First-principles data

SevenNet-0 (machine-learned potential) run on SrAg2Se2 (I4/mmm) finished: shear modulus (Hill average) = 12.07 GPa, Young's modulus (Hill average) = 33.51 GPa, energy relative to the P-3m1 structure = 55.41 meV/atom, Poisson's ratio (Hill average) = 0.389, longitudinal speed of sound in a polycrystal = 3.217 km/s, transverse speed of sound in a polycrystal = 1.373 km/s
PBEsol run on Cd5HgS5Se (P3m1, no. 156) (remark: without LO-TO splitting) finished: highest zone-center phonon = 292 cm-1
PBEsol+SOC run on spinel MgV2O4 (Fd-3m), -0.8% uniaxial strain along [001] (remark: not the ground state) finished: density of states within about 0.4 eV of the Fermi level = 0.647 states/eV per atom, largest spin moment on one atom = 1.744 μB, largest orbital moment on one atom, in size = 0.039 μB [experimental value: MgV2O4 (Fd-3m): ordered moment = 0.47 μB (for V, the component along c, at a low temperature, by neutron diffraction, on a single crystal)]
MACE-MPA-0 (machine-learned potential) run on intermetallic WRuIr2 (I4/mmm, no. 139) finished: volume = 14.7 Å³/atom
MS-PBEl run on NbTi3N4 (niobium titanium nitride) (Pmmm, no. 47) finished: density of states within about 0.2 eV of the Fermi level = 0.390 states/eV per atom
r2SCAN run on intermetallic Ta2In (I4/mmm, no. 139) finished: density = 13.79 g/cm³, mean distance to the nearest neighbour = 2.864 Å, lattice constant a = 3.491 Å, lattice constant c = 9.420 Å, mean distance from the Ta site to its 4 nearest neighbours = 2.798 Å
PET-OMAD-S (machine-learned potential) run on CaAlSi (calcium aluminum silicide) (Imma, no. 74) finished: bulk modulus = 64 GPa
PBEsol run on CsMgAuSeS (C2/m) finished: volume = 27.6 Å³/atom
r2SCAN run on intermetallic VNiIrPt (Pmmm, no. 47) finished: formation energy = -0.41 eV/atom
GW (G₀W₀@HSE06) run on Li3PSe4 (Pmn2_1, no. 31) finished: calculated smallest direct gap = 3.846 eV
HSE06 run on intermetallic HfNi4Pt (F-43m, no. 216) finished: lowest optical phonon at the zone centre (negative if imaginary) = 121.8 cm⁻¹
HSE06 run on wurtzite-kesterite Ag2ZnSiS4, -1.5% (010) biaxial strain finished: calculated smallest direct gap = 3.106 eV, energy relative to the unstrained cell = 2.877 meV/atom, mean in-plane stress, positive in tension = -1.465 GPa [experimental value: unstrained Ag2ZnSiS4 (Pc): optical gap = 3.28 eV (at an unstated temperature, by diffuse reflectance spectroscopy)]
HSE06 run on BaAs (barium arsenide) (P-6m2, no. 187), same cell size and shape as BaSb finished: calculated band gap = 0.52 eV
optB86b-vdW run on HfZrSe2Te2 (Cm, no. 8), -1.5% (100) biaxial strain finished: density of states within about 0.2 eV of the Fermi level = 0.221 states/eV per atom
HSE06 run on CdCN2 (R-3m, no. 166), -0.8% (11-20) biaxial strain finished: lattice constant c = 14.41 Å, density = 4.746 g/cm³, mean distance to the nearest neighbour = 1.510 Å, shortest distance from N to its first shell of neighbours = 1.225 Å, longest distance from N to its first shell of neighbours = 1.225 Å, strain normal to the (11-20) plane = 0.952 % [experimental value: unstrained CdCN2 (R-3m): a = 3.532, c = 14.555 Å (diffraction)]
r²SCAN+D3(BJ) run on ordered Ta0.75Nb0.25S2 (R-3m, no. 166), same cell size and shape as Ta3NbSe8 (remark: without LO-TO splitting) finished: highest zone-center phonon = 358 cm-1